HSE06 hybrid DFT gives Ca2Mg(BO3)2 (C2/m) a calculated band gap of 6.26 eV. rev-vdW-DF2 predicts that TeBr2 (P1) has a calculated band gap of 1.27 eV. HSE06+D3 gives P2O3F4 (Pcca) a calculated band gap of 7.85 eV. r2SCAN meta-GGA gives La3Ni2B2N3 (I4/mmm) a calculated band gap of 0.00 eV. Experiment gives it a band gap of 0 eV (a metal, no gap). r2SCAN meta-GGA predicts that Ag8Se (I4/mmm) has a calculated band gap of 0.00 eV. HSE06 hybrid DFT gives CsSe4 (P21/c) a calculated band gap of 1.59 eV. HSE06 hybrid DFT gives K3Cu3P2 (R-3m) a calculated band gap of 2.08 eV. G0W0 with spin-orbit coupling gives Ba2BiNbO6 (R-3) a calculated band gap of 3.06 eV. In experiments on Ba2BiNbO6 (double perovskite, R-3), the band gap is 2.8 eV (film, 300 K, UV-vis-NIR absorption). HSE06 hybrid DFT predicts that Hg2Cd3SeS4 (I-4m2) has a calculated band gap of 1.01 eV. r2SCAN meta-GGA gives KLiBeH4 (P6_3) a calculated band gap of 5.66 eV. HSE06 hybrid DFT gives BaP3 (C2/m) a calculated band gap of 1.17 eV. HSE06 hybrid DFT predicts that monoclinic AlNbO4 (C2/m) has a calculated band gap of 5.12 eV. r2SCAN meta-GGA gives NaAsF6 (Fm-3m) a calculated band gap of 6.55 eV. HSE06 hybrid DFT predicts that ordered Ga0.5Al0.5N (Pmc2_1) has a calculated band gap of 4.38 eV. DD-r2SCANH with spin-orbit coupling predicts that Al2TeSe2 (I4_1md) has a calculated band gap of 3.85 eV. HSE06 hybrid DFT gives Ag2ZrTeO6 (R-3) a calculated band gap of 3.48 eV. HSE06 hybrid DFT gives Mg2NiH4 (Imm2) a calculated band gap of 0.95 eV. Experiment gives Mg2NiH4 (low-temperature monoclinic, C2/c) a band gap of 1.68 eV (powder, resistivity and reflection). DFT (PBEsol) predicts that α-Ta5Si3 (I4/mcm) has a calculated band gap of 0.00 eV. In experiments on Ta5Si3 (I4/mcm), the band gap is 0 eV (metallic, no gap). r2SCAN meta-GGA predicts that ordered NiSn0.5Ge0.5 (Pbcm) has a calculated band gap of 0.00 eV. HSE06 hybrid DFT predicts that Ca3MgTe4 (R-3m) has a calculated band gap of 2.38 eV. HSEsol gives zinc blende CdS a calculated band gap of 2.03 eV. Experimentally, CdS (F-43m) has a band gap of 2.42 eV (sphalerite, 298 K). HSE06 hybrid DFT gives Ca2Cu2Sn (Cmmm) a calculated band gap of 0.00 eV. HSE06 hybrid DFT gives ScSbS3 (Pnma) a calculated band gap of 2.11 eV. HSE06 hybrid DFT gives CdAlSbTe (R3m) a calculated band gap of 1.78 eV. HSE06 hybrid DFT predicts that Sc2Se2S (C2/m) has a calculated band gap of 1.53 eV. HSE06 hybrid DFT gives Pb5Bi2S8 (Cmcm) a calculated band gap of 0.96 eV. r2SCAN meta-GGA predicts that ordered Hf0.2Zr0.8N (I4/m) has a calculated band gap of 0.00 eV. HSE06 hybrid DFT predicts that Li5AlH8 (Cmmm) has a calculated band gap of 4.94 eV. HSE06 hybrid DFT gives P4O7Se (P-1) a calculated band gap of 4.59 eV. r2SCANh predicts that ZrGeO4 (I4_1/a) has a calculated band gap of 5.59 eV. DD-r2SCANH with spin-orbit coupling gives Rb2PbS2 (P21/c) a calculated band gap of 3.00 eV. r2SCAN meta-GGA gives Cu2BeSnS4 (I-42m) a calculated band gap of 0.31 eV.